Computed values

MACE-MPA-0 (machine-learned potential) gives InAl₂P₂As (I4̄m2) a bulk modulus of 81 GPa.

GFN1-xTB (tight binding) gives 3R-niobium diselenide (+1% (0001) biaxial strain) (remark: doubtful: it relaxed to a cell whose proportions differ from the given one's by over 8%) a V/N of 17.9 Å³/atom. In experiments on unstrained NbSe2 (R3m), the volume is 21.62 Å³/atom (diffraction).